Computed values

| Compound | Space group | Case | Functional | Result | measured |
|---|---|---|---|---|---|
| chalcopyrite GaCuSe2 | I-42d, tetragonal | - | HSEsol | calculated band gap Eg 1.21 eV | band gap 1.7 eV (experimental value quoted from Samanta) |
| SnPtSc2 | P4/mmm, tetragonal | - | PET-OMAD-S (machine-learned potential) | atomic volume 19.7 Å^3/atom | - |
| Pt3Co8 | C2/m, monoclinic | - | SOGGA | near-Fermi-level density of states (DOS, window half-width ≈ 0.4 eV) 1.137 states/eV per atom; spin polarisation near the Fermi level -62.05 %; largest single-site spin moment (m_max) 1.774 Bohr magnetons | - |
| Sn3Si5Ge8 | I-4 | B substituting for Si (site 2 of 3), 1 in 10 | r2SCAN | a-axis lattice constant 5.712 Å; c lattice constant 22.73 Å; doped-site bond distance d_avg, averaged over the 4 nearest neighbours 2.147 Å; change in cell volume per atom -2.522 % | - |